DFT results

Calculations on Al4As3Sb (#25) with GGA-PBE yield a calculated Eg (direct) of 0.878 eV.

Calculations on cubic perovskite CaHfO3 (Pm-3m) (at 2 GPa) with HSE06@PBE yield a calculated Eg (direct) of 5.750 eV.

With rev-vdW-DF2, we obtain for Ge2ZnO3 (P4mm) (on the lattice of Sn2ZnO3) a calculated Eg (direct) of 1.606 eV.

Measurements on HfO2 (monoclinic, P21/c) find a smallest direct gap of 5.61 eV (powder, 300 K, diffuse reflectance). With HSEsol, we obtain for o-hafnium oxide (#29) a calculated Eg (direct) of 6.266 eV.

With HSEsol, we obtain for Mg3Zn2CdSe6 (#157) a calculated Eg (direct) of 2.520 eV.

Measurements on CsSnBrI2 (alloy, Pm-3m) find a band gap of 1.37 eV (film, optical absorption onset). With GW (G₀W₀@LDA), we obtain for CsSnBrI2 perovskite (#123) a calculated Eg (direct) of 0.949 eV.

With r²SCAN, we obtain for HfZrTiO6 (#156) a calculated Eg (direct) of 2.422 eV.

Calculations on NaAgO (#139) with GLLB-SC yield a calculated Eg (direct) of 2.994 eV.

As measured, unstrained SiC (3C, F-43m) has a smallest direct gap of 5.8 eV (X5v-X1c critical point transition, assigned with band calculation, reflectivity). Calculations on 4H-silicon carbide (#186) (ε_biax = +2% in the (11-20) plane, all other strains zero) with GW (G₀W₀@PBEsol) yield a calculated Eg (direct) of 4.106 eV.

Calculations on KLaMg2O4 (#123) with HSE06@PBE yield a calculated Eg (direct) of 2.745 eV.

With GGA-PBE, we obtain for KLiTa2O6 (#155) a calculated Eg (direct) of 2.608 eV.

Calculations on HZO (#7) (under uniaxial strain of +0.8% in the [010] direction) with HSE06@PBE yield a calculated Eg (direct) of 6.279 eV.

With HSE, we obtain for Sr2ZrTiO6 (#124) a calculated Eg (direct) of 4.161 eV.

With HSE06@PBE, we obtain for GaAlAsSb (R3m) (-3% biaxial strain in the (0001) plane) a calculated Eg (direct) of 1.139 eV.

Calculations on LiLaV2O7 (I-4m2) (+3% uniaxial strain along [110]) with GGA-PBEsol yield a calculated Eg (direct) of 0.401 eV.

Calculations on LiRhO2 (#166) with HSE06@PBE yield a calculated Eg (direct) of 2.703 eV.

With PBE0@PBE, we obtain for BiGaS3 (#161) (at p = 0.5 GPa) a calculated Eg (direct) of 2.251 eV.

With GGA-PBEsol, we obtain for GaAlN2 (#156) a calculated Eg (direct) of 2.630 eV.

Measurements on Ga2AlN3 (alloy, P63mc) find a band gap of 4.09 eV (film, photoluminescence peak). Calculations on Ga2AlN3 (P3m1) with GGA-PBEsol yield a calculated Eg (direct) of 2.240 eV.

Experiment gives B (amorphous) a smallest direct gap of 1.38 eV (film, from spectral dependence of imaginary permittivity, optical constants). Calculations on α-rhombohedral boron with HSE06@PBE yield a calculated Eg (direct) of 2.466 eV.

Experimentally, RbCl (Fm-3m) has a band gap of 8.3 eV. Calculations on rock-salt rubidium chloride (#225) with GW (G₀W₀@PBE) yield a calculated Eg (direct) of 7.765 eV.

Calculations on GeSi2N4 (#6) (at p = 6 GPa) with GGA-PBE yield a calculated Eg (direct) of 4.136 eV.

Experiment gives BaTiO3 (P4mm) at ambient pressure a smallest direct gap of 3.05 eV (298 K, optical absorption). Calculations on tetragonal BaTiO3 (P4mm) (at 4 GPa) with HSE yield a calculated Eg (direct) of 3.519 eV.

Experimentally, Mo0.25W0.75S2 (alloy, P63/mmc) has a band gap of 2.27 eV (1 layer, 300 K, scanning tunnelling spectroscopy). Calculations on W3MoS8 (#44) (under biaxial strain of +1.6% in the (010) plane) with GFN1-xTB (tight binding) yield a calculated Eg (direct) of 1.547 eV.